Computed values

1. cubic perovskite CsMgCl3 in Pm-3m: DD-RSH-CAM computed band gap 7.28 eV [experiment: CsMgCl3 (P63/mmc): band gap 8.5 eV]
2. ordered LaTe0.5S0.5 in No. 166: PBEsol computed band gap 0.00 eV
3. TiNbZn2 in P4/mmm: OFR2 computed band gap 0.00 eV
4. ordered InP0.5Sb0.5 in No. 122: RS-DDH computed band gap 0.46 eV
5. MnRh2Al3 in No. 123, +3% biaxial strain in (110), no Poisson relaxation: HSE06 computed band gap 0.00 eV
6. Sn2O3 in No. 148, +2.4% biaxial strain in (0001), no Poisson relaxation: r2SCAN computed band gap 2.70 eV
7. TaMoCo6 in No. 187: PBEsol+SOC computed band gap 0.00 eV
8. MgSc3Co2 in No. 123: PBEsol+DMFT computed band gap 0.00 eV
9. Pb2Ge3 in No. 74, keeping the Sn2Ge3 lattice: r2SCAN computed band gap 0.00 eV
10. MgZn4Se2Te3 in I-4m2, +2.4% uniaxial strain along [001]: HISS+SOC computed band gap 2.06 eV
11. Ba3Sc4O9 in No. 148, +1.5% (11-20) biaxial strain: DD-r2SCANH computed band gap 5.88 eV
12. BeZn3O4 in I-42m: DD-PBE0 computed band gap 4.13 eV
13. In2AlNSb2 in No. 119: rSCAN computed band gap 0.00 eV
14. BaNiBiO6 in No. 149, keeping the BaPtBiO6 lattice: WC computed band gap 0.00 eV
15. CaO in No. 136: HSE06 computed band gap 4.47 eV [experiment: CaO (Fm-3m): band gap 7.0 eV]
16. NaLaHfO4 in No. 129: HSE06 computed band gap 4.92 eV
17. Ga2TeS in P-3m1, +2.25% shear strain between [1-100] and [0001]: evGW0@r2SCAN computed band gap 1.85 eV
18. NbSi in No. 221: OFR2 computed band gap 0.00 eV
19. ZrS3 in P21/m, -2.4% biaxial strain in the (001) plane: HSE06+D3(BJ) computed band gap 1.61 eV [experiment: unstrained ZrS3 (monoclinic, P21/m): optical gap 2.17 eV (single crystal, optical transmission)]
20. Mg2Hg5S7 in No. 160, sheared by +1.5% between the [0001] and [1-100] axes: r2SCAN computed band gap 0.42 eV
21. Ti2NiSi in No. 123, keeping the V2NiSi lattice: HISS computed band gap 0.00 eV
22. ordered Sn0.125Ge0.25Si0.625 in No. 25: r2SCAN0+SOC computed band gap 1.51 eV
23. HfRuVSi2 in No. 119: HSE06 computed band gap 0.00 eV
24. Pd3HgO6 in No. 65, keeping the Pd3ZnO6 lattice: HSE06 computed band gap 1.25 eV
25. Cs3BrCl2 in No. 63: PBEsol computed band gap 4.50 eV
26. Sr6Ag3AlSn2 in No. 5, +2% strain applied along the [001] axis: MS1 computed band gap 0.00 eV
27. InAl2PAs2 in I-4m2, -3% uniaxial strain along [110]: HSE06 computed band gap 1.79 eV
28. Y2Se3 in No. 11, keeping the Bi2Se3 lattice: HISS computed band gap 2.60 eV
29. AlN in Fm-3m, at 5 GPa: r2SCANh computed band gap 6.44 eV [experiment: AlN (phase not stated): band gap 6.0 eV (gate dielectric)]
30. AgAlO2 in P63/mmc, +3% uniaxial strain along [0001], other dimensions held: HSE06 computed band gap 2.55 eV [experiment: unstrained AgAlO2 (orthorhombic β, Pna21): band gap 2.95 eV]
31. SeOCl2 in No. 11: HSE06+D3 computed band gap 4.43 eV
32. HfAgPtZn in No. 119, keeping the HfRhPtZn lattice: PBEsol computed band gap 0.00 eV